Computed values

Task: estimate the DFT (PBE) result for CoB in Pnma, #62 (uniaxially strained by +1.2% along [010]).
Answer: lattice constant a 5.149 Å, lattice constant b 3.101 Å, lattice constant c 3.912 Å, density 7.416 g/cm³, mean distance to the nearest neighbour 1.968 Å and shortest distance from Co to its first shell of neighbours 2.076 Å
When CoB (Pnma) is measured, a = 5.243, b = 3.037, c = 3.948 Å (diffraction, on the paper's own axes). When unstrained CoB (orthorhombic, Pnma) is measured, the density is 7.25 g/cm³.

Q: What does DFT (PBEsol) give for Sr2CeWS6 in P4/mmm, #123 (pressure: 8 GPa)?
A: The lattice constant a is 4.804 Å, the lattice constant c is 9.671 Å, the density is 5.145 g/cm³, the mean distance to the nearest neighbour is 2.576 Å, the shortest distance from W to its first shell of neighbours is 2.318 Å and the longest distance from W to its first shell of neighbours is 2.402 Å.

Q: What does DFT (PBEsol) give for 4H-SiC (uniaxially strained by -2% along [11-20])?
A: The lattice constant a is 3.078 Å, the lattice constant c is 10.11 Å, the density is 3.250 g/cm³, the mean distance to the nearest neighbour is 1.873 Å, the shortest distance from Si to its first shell of neighbours is 1.872 Å and the longest distance from Si to its first shell of neighbours is 1.896 Å.
Experiment gives unstrained SiC (4H, P63mc) a = 3.073, c = 10.05 Å. Experiment gives unstrained SiC (mixed 4H and 6H, P63mc) a density of 3.21 g/cm³ (ceramic, sintered with 1.5 wt% C added, about 0.6 wt% O in powder).

Q: What does DFT (PBEsol) give for monoclinic Nb6C5 (+1.2% isotropic strain within the (001) plane)?
A: The lattice constant a is 5.506 Å, the lattice constant b is 9.515 Å, the lattice constant c is 5.400 Å, the density is 7.714 g/cm³, the mean distance to the nearest neighbour is 2.136 Å and the shortest distance from C to its first shell of neighbours is 2.102 Å.
As measured, Nb6C5 (C2/m) has a = 5.447, b = 9.435, c = 5.447 Å (diffraction, on the paper's own axes).

Task: estimate the DFT (PBEsol) result for Ta3Nb3CN2 in P3m1 (-1.5% biaxial strain in the (0001) plane).
Answer: lattice constant a 3.056 Å, lattice constant c 14.70 Å, density 12.04 g/cm³, mean distance to the nearest neighbour 2.152 Å, shortest distance from Ta to its first shell of neighbours 2.142 Å and longest distance from Ta to its first shell of neighbours 2.160 Å

Task: estimate the DFT (PBE) result for HfMoO5 in Pmn2_1, #31 (uniaxially strained by +2.4% along [010]).
Answer: lattice constant a 3.853 Å, lattice constant b 4.065 Å, lattice constant c 13.17 Å, density 5.707 g/cm³, mean distance to the nearest neighbour 1.895 Å and shortest distance from Mo to its first shell of neighbours 1.716 Å

Task: estimate the DFT (PBE) result for ZrTiO4 in P-4m2, #115 (pressure: 4 GPa).
Answer: lattice constant a 3.497 Å, lattice constant c 5.195 Å, density 5.307 g/cm³, mean distance to the nearest neighbour 1.990 Å, shortest distance from O to its first shell of neighbours 1.961 Å and longest distance from O to its first shell of neighbours 2.019 Å
Measurements on ZrTiO4 (orthorhombic, Pbcn) at ambient pressure find a density of 5.15 g/cm³ (theoretical density from unit cell).

Q: What does DFT (PBE) give for ErCr6Pb6 in Cmmm, #65?
A: The lattice constant a is 5.911 Å, the lattice constant b is 9.792 Å and the lattice constant c is 9.613 Å.

Q: What does DFT (PBEsol) give for Mo2IrCo in P3m1, #156 (+1% isotropic strain within the (0001) plane)?
A: The lattice constant a is 2.737 Å, the lattice constant c is 8.663 Å, the density is 13.09 g/cm³, the mean distance to the nearest neighbour is 2.587 Å, the shortest distance from Ir to its first shell of neighbours is 2.607 Å and the longest distance from Ir to its first shell of neighbours is 2.737 Å.

Task: estimate the DFT (PBE) result for SnGe2SiO8 in Cmm2, #35.
Answer: lattice constant a 6.313 Å, lattice constant b 6.433 Å, lattice constant c 5.899 Å, density 5.822 g/cm³, mean distance to the nearest neighbour 1.868 Å and shortest distance from O to its first shell of neighbours 1.827 Å

Q: What does DFT (PBE) give for CrVO4 in P-42_1m, #113?
A: The lattice constant a is 4.553 Å, the lattice constant c is 5.750 Å, the density is 4.651 g/cm³, the mean distance to the nearest neighbour is 1.889 Å, the shortest distance from Cr to its first shell of neighbours is 1.933 Å and the longest distance from Cr to its first shell of neighbours is 1.961 Å.

Q: What does DFT (PBE) give for K2LiOs2O6 in R-3 (-1.6% uniaxial strain along [0001])?
A: The lattice constant a is 5.456 Å, the lattice constant c is 18.11 Å, the density is 5.994 g/cm³, the mean distance to the nearest neighbour is 2.159 Å, the shortest distance from O to its first shell of neighbours is 2.002 Å and the longest distance from O to its first shell of neighbours is 2.009 Å.

Q: What does PBE+U give for CsV2F7 in C2/c, #15?
A: The lattice constant a is 22.09 Å, the lattice constant b is 5.537 Å, the lattice constant c is 5.573 Å and the β of the conventional cell is 104.6 °.

Q: What does PBE+D3(BJ) give for Ga2TeSe in P3m1 (at 6 GPa)?
A: The lattice constant a is 3.800 Å, the lattice constant c is 30.46 Å, the density is 6.031 g/cm³, the mean distance to the nearest neighbour is 2.456 Å, the shortest distance from Ga to its first shell of neighbours is 2.373 Å and the longest distance from Ga to its first shell of neighbours is 2.587 Å.

Task: estimate the DFT (PBE) result for tetragonal SrHfO3 in I4/mcm (-1.6% biaxial strain in the (001) plane).
Answer: lattice constant a 5.686 Å, lattice constant c 8.397 Å, density 7.684 g/cm³, mean distance to the nearest neighbour 2.179 Å, shortest distance from O to its first shell of neighbours 2.063 Å and longest distance from O to its first shell of neighbours 2.099 Å
When unstrained SrHfO3 (orthorhombic perovskite, Pnma) is measured, the density is 7.6 g/cm³.

Task: estimate the DFT (PBEsol) result for Cu2CoPtAl4 in Cmmm, #65 (-1% isotropic strain within the (100) plane).
Answer: lattice constant a 5.986 Å, lattice constant b 11.66 Å, lattice constant c 2.935 Å, density 7.926 g/cm³, mean distance to the nearest neighbour 2.514 Å and shortest distance from Pt to its first shell of neighbours 2.608 Å

Task: estimate the DFT (PBEsol) result for In5PAs4 in R3m, #160.
Answer: lattice constant a 4.277 Å, lattice constant c 52.31 Å, density 5.439 g/cm³, mean distance to the nearest neighbour 2.607 Å, shortest distance from As to its first shell of neighbours 2.625 Å and longest distance from As to its first shell of neighbours 2.637 Å

Q: What does DFT (PBE) give for Hg4S3Te in Cm, #8 (pressure: 4 GPa)?
A: The lattice constant a is 15.21 Å, the lattice constant b is 4.267 Å, the lattice constant c is 7.086 Å, the density is 8.119 g/cm³, the mean distance to the nearest neighbour is 2.526 Å and the mean distance from the Hg site to its 4 nearest neighbours is 2.644 Å.

Task: estimate the DFT (PBE) result for BaSc2TiO6 in R32, #155 (pressure: 5 GPa).
Answer: lattice constant a 5.595 Å, lattice constant c 14.32 Å, density 4.761 g/cm³, mean distance to the nearest neighbour 1.979 Å, shortest distance from Ti to its first shell of neighbours 1.837 Å and longest distance from Ti to its first shell of neighbours 1.837 Å

Task: estimate the DFT (PBE) result for Re2MoO9 in P4/mmm, #123 (+1.2% isotropic strain within the (001) plane).
Answer: lattice constant a 3.845 Å, lattice constant c 11.39 Å, density 6.039 g/cm³, mean distance to the nearest neighbour 1.902 Å, shortest distance from Re to its first shell of neighbours 1.867 Å and longest distance from Re to its first shell of neighbours 1.923 Å

Task: estimate the PBE+D3(BJ) result for Cd2HgBr3I3 in I-4m2, #119.
Answer: lattice constant a 4.863 Å, lattice constant c 25.41 Å, density 5.780 g/cm³, mean distance to the nearest neighbour 2.902 Å, shortest distance from Br to its first shell of neighbours 2.849 Å and longest distance from Br to its first shell of neighbours 3.439 Å

Task: estimate the DFT (r2SCAN) result for TaNbAsP in Imm2, #44 (-1.2% isotropic strain within the (010) plane).
Answer: lattice constant a 3.336 Å, lattice constant b 3.441 Å, lattice constant c 11.46 Å, density 9.585 g/cm³, mean distance to the nearest neighbour 2.543 Å and shortest distance from Ta to its first shell of neighbours 2.508 Å

Task: estimate the DFT (PBEsol) result for Na3V6N11 in P4bm, #100 (pressure: 5 GPa).
Answer: lattice constant a 10.35 Å, lattice constant c 4.688 Å, density 3.499 g/cm³, mean distance to the nearest neighbour 1.891 Å, shortest distance from Na to its first shell of neighbours 2.561 Å and longest distance from Na to its first shell of neighbours 3.246 Å

Task: estimate the PBE+D3(BJ) result for MoReS4 in R3m, #160 (pressure: 3 GPa).
Answer: lattice constant a 3.115 Å, lattice constant c 34.77 Å, density 6.999 g/cm³, mean distance to the nearest neighbour 2.389 Å, shortest distance from S to its first shell of neighbours 2.382 Å and longest distance from S to its first shell of neighbours 2.404 Å